{"compound": "cubic MnFeNiGa", "space_group": "F-43m, #216", "system": "under 2.5 GPa pressure", "method": "r²SCAN", "magnetic moment [μ_B/atom]": 1.0, "experimental value": "MnFeNiGa (F-43m) at ambient pressure: saturation moment per atom = 0.8625 μB (5 K, SQUID magnetometry)"}
{"compound": "Cu3In4", "space_group": "Cmmm", "system": "on the lattice of Rh3In4", "method": "PBEsol", "electronic DOS in a window of about ±0.2 eV centered on the Fermi energy [states/eV per atom]": 0.327}